How well do first-principles methods describe Cs3Cr2I9 (R-3c)?

Volume
- calculated, r²SCAN+U+rVV10: 40.12 Å³/atom
- measured: 42.49 Å³/atom (diffraction)